DFT results

Within r2SCAN+rVV10, the RhIr2Cr (100) surface (No. 119) (5.6-Å-thick slab) (remark: doubtful: it includes the strain energy of another functional's geometry) is found to have a surface energy σ of 3.15 J/m2.

Within PET-OMat-S (machine-learned potential), a neutral C interstitial defect (C_i) in Sn3Au6Pd7 (No. 123) (pure-element reservoirs, 32-atom supercell) (remark: doubtful: the cell's symmetry or starting geometry may have kept it from a lower structure) is found to have an E_form of 4.00 eV.

Within DFT (PBEsol), a neutral H interstitial in Ti6ZnSn (Pm-3) (32-atom cell) is found to have a density of states N(E) averaged over approximately E_F ± 0.4 eV of 1.279 states/eV per atom.

Within MACE-MPA-0 (machine-learned potential), the (110) surface of VMnRuZn (F-43m) (6.2 Å film) is found to have a surface energy σ of 1.79 J/m2.

Within HSE06 hybrid DFT, Al3Ca2Si4 (No. 4) is found to have a density of states N(E) averaged over approximately E_F ± 0.4 eV of 0.283 states/eV per atom.

CdMgSi2P4 (No. 82) was studied in HSE06 hybrid DFT, where its calculated maximum gap around the Fermi energy equals 2.129 eV and its calculated energy gap between occupied and unoccupied states equals 2.129 eV.

Within r2SCAN+rVV10, Bi at the Ge position (Bi_Ge) (site 1 of 3) in Ni2TiZrGe4 (No. 99) (1/16 substitution) is found to have a density of states N(E) averaged over approximately E_F ± 0.4 eV of 0.652 states/eV per atom.

Within HSE06 hybrid DFT, platinum disulphide (PtS2) (No. 58) is found to have a density of states N(E) averaged over approximately E_F ± 0.4 eV of 0.203 states/eV per atom.

P at the Te position (P_Te) (next to 6 Ca) in Ca2SrTe3 (No. 164) (x_P = 16.7%) was studied in HSE06 hybrid DFT, where its a equals 4.579 angstrom, its unit-cell parameter c equals 10.86 angstrom, its average bond length at the dopant site (6 nearest neighbors) equals 3.000 angstrom and its change in cell volume per atom equals -3.623 %.

Within HSE06 hybrid DFT, a neutral Te vacancy (next to 3 Cd and 1 Mg) in Mg3Cd3S4Te2 (Cm) (36-atom cell) is found to have a calculated maximum gap around the Fermi energy of 1.899 eV and a calculated energy gap between occupied and unoccupied states of 1.899 eV.

Within r2SCAN meta-GGA, Sb substituting for Ge in Zr4Ni7Ge6 (Im-3m) (1 in 12) is found to have an a of 7.933 angstrom, an average bond length at the dopant site (5 nearest neighbors) of 2.579 angstrom and a change in cell volume per atom of 1.454 %.

Within vdW-DF2, the (100) surface of BaVAs2O8 (C2/m) (12.3 Å film) is found to have a density of states N(E) averaged over approximately E_F ± 0.2 eV of 0.157 states/eV per atom, a spin polarization ratio near the Fermi energy of -86.58 % and a largest local spin magnetic moment μ_spin of 0.153 Bohr magnetons.

Within HSE12s+SOC, the (110) surface of SrCa2Au (P4mm) (5.3 Å film) (remark: doubtful: it includes the strain energy of another functional's geometry) is found to have a surface energy σ of 0.45 J/m2.

Within r2SCAN meta-GGA, TiNbMoAl5 (P4/mmm) is found to have a density of states N(E) averaged over approximately E_F ± 0.4 eV of 0.556 states/eV per atom.

Within DFT-LDA, Pb at the As position (Pb_As) in arsenious oxide (As2O3) (No. 5) (1/12 substitution) (remark: doubtful: it includes the strain energy of another functional's geometry) is found to have a ΔE_sub of 1.51 eV.

the In3Au2 (0001) surface (No. 194) (13.2-Å-thick slab) was studied in mBEEF (remark: doubtful), where its density of states N(E) averaged over approximately E_F ± 0.2 eV equals 0.351 states/eV per atom.

the Zn2MgO3 (010) surface (No. 9) (9.6-Å-thick slab) was studied in HSE06 hybrid DFT, where its calculated direct gap E_g,dir equals 3.406 eV. Experimentally, Zn2MgO3 (alloy, P63mc) has a band gap of 3.99 eV (film, optical transmission).

Within r2SCAN meta-GGA, Ni3Pt5Fe2 (No. 123) is found to have a magnetization M of 1.11 μB/atom.

Within PET-OMat-S (machine-learned potential), Y3PSe2 (P-3m1) is found to have a lowest optical phonon frequency at Γ (imaginary shown as negative) of 93.76 cm-1.

hexagonal gadolinium oxysulphide was studied in CHGNet 0.3.0 (machine-learned potential), where its atomic volume equals 17.4 Å³ per atom. In experiments on it, the volume is 17.12 Å³/atom (diffraction).

A neutral P vacancy (V_P) (site 6 of 6) in Al2GaIn3P6 (No. 6) (periodic cell with 24 atoms) was studied in HSE06 hybrid DFT, where its calculated maximum gap around the Fermi energy equals 0.637 eV and its calculated energy gap between occupied and unoccupied states equals 0.000 eV.

Within r2SCAN meta-GGA, a neutral Si vacancy (V_Si) (4-fold site) in RuSrSi3 (No. 107) (periodic cell with 25 atoms) is found to have an average outward movement of the atoms coordinating the defect site of 0.072 angstrom and a max. displacement of host atoms of 0.126 angstrom.

the Hf4C2SbAs (11-20) surface (No. 187) (5.1-Å-thick slab) was studied in r2SCAN+D3(BJ)-ATM, where its calculated bandgap energy equals 0.00 eV.

SnHg2GeAs3P (No. 1) was studied in BEEF-vdW, where its calculated bandgap energy equals 0.00 eV.

A neutral Al vacancy (V_Al) in AlIrSc2 (No. 225) (periodic cell with 32 atoms) was studied in HSE06 hybrid DFT, where its density of states N(E) averaged over approximately E_F ± 0.4 eV equals 0.330 states/eV per atom.

the Nb5S2 (110) surface (No. 139) (11.8-Å-thick slab) was studied in SCAN+rVV10, where its work function Φ equals 4.21 eV.

Within HSE06 hybrid DFT, Cu5Ge (No. 65) (remark: doubtful: it includes the strain energy of another functional's geometry) is found to have an E_f of 0.00 eV atom⁻¹.

the Sn2MnY6 (10-10) surface (No. 189) (7.0-Å-thick slab) was studied in HSE06 hybrid DFT, where its magnetization M equals 0.03 μB/atom.

Within DFT (PBEsol), Ag5Pt (No. 189) is found to have a lowest optical phonon frequency at Γ (imaginary shown as negative) of 70.44 cm-1.

Within HSE06 hybrid DFT, a neutral Si vacancy (V_Si) (site 3 of 8) in Si2CGe (No. 8) (periodic cell with 48 atoms) is found to have a density of states N(E) averaged over approximately E_F ± 0.4 eV of 0.135 states/eV per atom.

the ZnHg2MgS4 (11-20) surface (No. 160) (6.0-Å-thick slab) was studied in DFT (PBEsol), where its electron affinity χ equals 4.16 eV.

Within HSE06 hybrid DFT, SnKH (No. 11) is found to have a calculated bandgap energy of 0.87 eV.